At the GW (G0W0@PBE) level, half-Heusler CoTiSb (P = 6 GPa) shows a calculated smallest direct gap of 2.144 eV.
At the PBEsol+D3 level, tetragonal Sn₂LaRbO₆ [P4/mmm] (under biaxial strain of +1.5% in the (100) plane, other dimensions fixed) shows a calculated smallest direct gap of 1.498 eV.
According to hybrid DFT (HSE06), rhombohedral Zn₅MgO₆ [R3] has a calculated smallest direct gap of 2.910 eV.
At the WC level, orthorhombic ZrHf₂GeO₈ [Pmm2] (using the Hf₂ZrNbO₈ cell parameters) shows a calculated smallest direct gap of 0.830 eV.
At the hybrid DFT (HSE06) level, orthorhombic TiHfO₄ [Pmc2₁] (-1.5% (100) biaxial strain) shows a calculated smallest direct gap of 4.667 eV.
According to mBJ, YScAlN3 [Amm2] (at 12 GPa) has a calculated smallest direct gap of 1.320 eV.
At the DFT (LDA) level, tetragonal TaK₂SbO₆ [P4/mmm] shows a calculated smallest direct gap of 1.139 eV.
Experiment gives unstrained La2ZnTiO6 (P21/c) a band gap of 3.9 eV (powder, diffuse reflectance). At the DFT (LDA) level, La2ZnTiO6 [R-3] (-3% biaxial strain in the (0001) plane, other dimensions held) shows a calculated smallest direct gap of 2.979 eV.
According to hybrid DFT (HSE06), rhombohedral GeSc₂Te₄ [R3̄m] has a calculated smallest direct gap of 1.533 eV.
According to DFT (LDA), K2TaNbO6 [Fm-3m] has a calculated smallest direct gap of 1.765 eV.
When AlLaO3 (R-3c) is measured, the band gap is 5.6 eV (single crystal, optical measurement). At the WC level, trigonal AlLaO₃ [P3m1] (remark: doubtful: it relaxed to a cell whose proportions differ from the given one's by over 8%) shows a calculated smallest direct gap of 2.501 eV.
In experiments on unstrained SiC (3C, F-43m), the smallest direct gap is 5.8 eV (X5v-X1c critical point transition, assigned with band calculation, reflectivity). According to HSE06@PBE, 14H-SiC (under biaxial strain of -3.6% in the (0001) plane, other dimensions fixed) has a calculated smallest direct gap of 3.924 eV.